First-principles data

At the WC level, L12 TiCo3 shows a mean density of states in a window of roughly ±0.2 eV centred on E_F of 1.401 states/eV per atom, an average Fermi velocity of 2.264 10⁵ m/s, a spin polarization near the Fermi level of -34.91 % and a largest local magnetic moment (spin contribution) of 0.899 μ_B.
According to DFT-r2SCAN, anatase hafnium oxide has a calculated minimum direct band gap of 5.307 eV. In experiments on HfO2 (monoclinic, P21/c), the smallest direct gap is 5.61 eV (powder, 300 K, diffuse reflectance).
According to PET-MAD-S 1.6 (machine-learned potential), ordered Mo0.5W0.5Pt2 in C2/m, no. 12 has a formation enthalpy of -0.36 eV per atom.
According to DFT-r2SCAN, In4Ga3AlAs8 in P-4m2 has a theoretical density of 5.266 g cm⁻³, an average nearest-neighbor distance ⟨d_NN⟩ of 2.516 angstrom, an a of 4.157 angstrom, a length of lattice vector c of 23.62 angstrom and an average distance from the As site to its 4 nearest neighbors of 2.552 angstrom.